Calculated properties

NiAl6TiO12 (R3) / r2SCAN / shear modulus G: 140 GPa / Young's modulus: 353 GPa
Ca$_{4}$Zn$_{2}$Sb$_{2}$Te$_{3}$ (P$\bar{3}$m1, trigonal) / r²SCAN+rVV10 / calculated energy band gap: 0.45 eV
BaSrPt$_{2}$O$_{6}$ (P2$_{1}$/m, monoclinic) / a learned potential, on slabs that it relaxed and DFT didn't / area-weighted surface energy of the Wulff shape (MLIP-relaxed slabs, no DFT relaxation): 0.88 J/m² / percentage area of the dominant form in the equilibrium habit, from slabs optimised with a machine-learned interatomic potential and not DFT: 54 % / flatness of the Wulff construction from slabs optimized with a machine-learned interatomic potential and not with DFT: 1.07 / equilibrium morphology elongation (slabs optimised with an ML potential, not with DFT): 2.99 / equilibrium morphology sphericity (slabs optimised by ML potential, not by DFT): 0.80
Cd$_{3}$Zn$_{2}$TeSe$_{4}$ (Imm2, orthorhombic), point defect $\mathrm{Na_{Cd}}$ / the study of a defect (r²SCAN+rVV10, against HSE06's band edges, with one trapped carrier's self-interaction removed) / mid-gap defect formation energy in the most favourable chemical-potential limit: 0.47 eV
W13PbAs2 (P4/mmm) / r2SCAN / cell volume per atom: 16.9 A^3/atom
(011)-oriented BiHf$_{4}$Zr$_{3}$O$_{16}$ surface (P1, triclinic) / r2SCAN / surface energy: 1.31 J/m²
Ge$_{3}$Mo$_{4}$N$_{3}$ (P6$_{3}$/mcm, hexagonal) / r2SCAN / density: 8.04 g/cm3 / atomization energy per atom: 4.97 eV per atom / D(E$_{F}$): 0.482 per eV per atom
Cs2GeSb2 (C2/c) / the study of doping limits (r²SCAN+rVV10, against HSE06's band edges) / p-type doping limit relative to the valence band maximum: -0.45 eV / n-type Fermi-level pinning position below the conduction band edge: -0.41 eV
(01$\bar{1}$1)-oriented Si$_{3}$O$_{3}$(PO$_{4}$)$_{2}$ surface (P$\bar{3}$c1, trigonal) / r²SCAN+rVV10 (remark: may be polar) / surface energy: 1.74 J/m²
GeAs (C2/m, monoclinic) / r2SCAN / B$_{0}$: 20 GPa
Ba$_{24}$Zr$_{3}$RuO$_{31}$S (Pmm2, orthorhombic) / r2SCAN / calculated energy band gap: 0.88 eV
ZnAlON (P4$_{1}$, tetragonal) / HSE06 / calculated lowest direct bandgap: 3.51 eV
Zn2Be3Si5N10 (Pc) / r2SCAN / shear modulus G: 155 GPa / Young's modulus: 378 GPa
CaMgHf2O6 (Pmc21) / r2SCAN / calculated energy band gap: 5.19 eV
Sr$_{2}$Si$_{2}$H$_{7}$ (P$\bar{3}$, trigonal) / r2SCAN / cell volume per atom: 16.0 A^3/atom
ScCoRuSi (F$\bar{4}$3m, cubic), compare: mixture / LDA / volume in the local-density approximation: 12.63 A^3/atom / formation energy in the local density approximation: -0.734 eV per atom
CuMgScS3 (R3m) / r2SCAN / cell volume per atom: 19.6 A^3/atom
Lu$_{2}$Si$_{2}$O$_{7}$ (Fd$\bar{3}$m, cubic) / HSE06 / calculated energy band gap: 6.99 eV; vs expt.: Lu2Si2O7 (C2/m): optical gap = 7.15 eV (10 K, exciton peak in synchrotron VUV luminescence excitation)
Ti$_{4}$Os$_{5}$Ge (P2$_{1}$/m, monoclinic) / r2SCAN / B$_{0}$: 268 GPa
YBiO4 (I41/a) / r2SCAN / E$_{form}$: -2.20 eV per atom
Ca$_{6}$VMo$_{5}$O$_{24}$ (P$\bar{1}$, triclinic) / r²SCAN+U (remark: the magnetic order is undecided) / net magnetic moment μ: 0.03 μ_B/atom
(010)-oriented KEuCo$_{4}$P$_{4}$ surface (Cmmm, orthorhombic) / RPBE (remark: on (010), nearest to P) / RPBE energy of N$_{2}$ fragments coadsorbed on neighboring sites: -0.56 eV
HfTi$_{2}$Hg$_{4}$ (I4/mmm, tetragonal) / r2SCAN / E$_{form}$: -0.07 eV per atom
wurtzite MgTe, point defect $\mathrm{Li_{Mg}}$ / the study of a defect (r²SCAN+rVV10, against HSE06's band edges, with one trapped carrier's self-interaction removed) / mid-gap defect formation energy in the most favourable chemical-potential limit: 0.09 eV
ThAl$_{4}$C$_{4}$ (P4/n, tetragonal) / HSE06 / calculated energy band gap: 0.65 eV
ZnSb$_{2}$O$_{4}$ (Pnma, orthorhombic) / r²SCAN+rVV10 / cell volume per atom: 15.2 A^3/atom; vs expt.: ZnSb2O4 (P42/mbc): volume = 15.28 Å³/atom (diffraction)
SrLaIn$_{2}$As$_{3}$ (P6$_{3}$mc, hexagonal) / r²SCAN+rVV10 / net magnetic moment μ: 0.00 μ_B/atom
YSb$_{3}$Se$_{6}$ (P2$_{1}$/m, monoclinic) / the study of doping limits (r²SCAN+rVV10, against HSE06's band edges) / n-type Fermi-level pinning position below the conduction band edge: 0.23 eV / p-type doping limit relative to the valence band maximum: 0.02 eV
GaAlTe$_{2}$ (R3m, rhombohedral) / HSE06+D3 / calculated lowest direct bandgap: 1.85 eV / calculated band gap including spin-orbit coupling: 0.85 eV / density: 5.05 g/cm3 / energy above the lowest-energy combination of other phases: 5 meV atom⁻¹
AcVO$_{4}$ (I4$_{1}$/amd, tetragonal) / r2SCAN / r2SCAN high-frequency relative permittivity: 3.67
Ni$_{11}$Ir$_{2}$B$_{12}$ (C2/m, monoclinic) / r2SCAN / cell volume per atom: 8.4 A^3/atom
Sc$_{4}$Ge$_{3}$Se (Cmcm, orthorhombic) / r2SCAN / shear modulus G: 57 GPa / Young's modulus: 143 GPa